DFT results

optPBE-vdW gives TiPdGeSi (Pmn2$_{1}$) a ΔH$_{f}$ of -0.4 eV atom⁻¹.
Experiment gives unstrained BP (zinc blende, F-43m) a highest zone-centre phonon of 794 cm⁻¹ (300 K, Raman scattering). LDA gives wurtzite BP (biaxial ε$_{∥}$ = +0.75%, (11$\bar{2}$0) plane) (remark: without LO-TO splitting) a highest optical phonon frequency at Γ of 809 1/cm.
r2SCAN predicts that the Sc-Co-In compound Sc$_{2}$CoIn (P4/mmm) (biaxial ε$_{∥}$ = -1.5%, (100) plane) has a density of electronic states g(E) within roughly 0.2 eV on either side of the Fermi level of 0.419 states/eV per atom, a mean carrier speed at the Fermi energy of 4.708 10⁵ m/s, a DOS spin polarization near E$_{F}$ of 0.15 %, a max. atomic spin moment m$_{s}$ of 1.546 μ_B, a strain energy of 4.500 meV per atom and a direction-averaged in-plane stress σ$_{ip}$ (positive for tension) of -2.591 GPa.
Measurements on unstrained BaNiO3 (P63/mmc) find a volume of 13.20 Å³/atom (diffraction). PBEsol predicts that 2H-BaNiO₃ ((10-10)-plane biaxial strain: +0.75%) has a cell volume per atom of 13 Å^3/atom.
HISS predicts that Ba2Sn3O8 (C2/m) (+0.75% biaxial strain in the (001) plane) (remark: without LO-TO splitting) has a highest optical phonon frequency at Γ of 661 1/cm.
r2SCAN+rVV10 gives CuC$_{2}$N$_{2}$S$_{2}$ (C2/m) a net spin moment of 0.1 μ_B/atom.
G0W0+BSE predicts that Sc$_{2}$SiGeO$_{7}$ (Cm) has a lowest direct exciton binding energy of 1.106 eV, an energy of the lowest optically active exciton of 6.648 eV and an index of refraction at 589 nm (excitons included) of 1.855.
r2SCAN+rVV10 gives Ge4I3Br5 (Cm) a ΔH$_{f}$ of -0.7 eV atom⁻¹.
PBEsol+D3(BJ) gives CaMgHgF6 (Imm2) (remark: doubtful: it includes the strain energy of another functional's geometry) a ΔH$_{f}$ of -2.9 eV atom⁻¹.
r2SCAN gives strontium calcium arsenide (SrCa$_{2}$As$_{2}$) (P$\bar{3}$m1) (biaxial ε$_{∥}$ = -2.4%, (0001) plane) a lowest Γ-point phonon frequency excluding acoustic modes (imaginary reported as negative) of 98.25 1/cm, an average high-frequency dielectric constant of 6.379, a directionally averaged long-wavelength refractive index of 2.526 and a n$_{e}$ − n$_{o}$ of 0.069.
r2SCAN gives the Mo-Co compound MoCo$_{2}$ (Cmcm) (at p = 15 GPa) a density of electronic states g(E) within roughly 0.2 eV on either side of the Fermi level of 0.958 states/eV per atom.
HSE06 predicts that the Mo-Ru compound MoRu (Pmma) (remark: doubtful) has a mean carrier speed at the Fermi energy of 4.981 10⁵ m/s.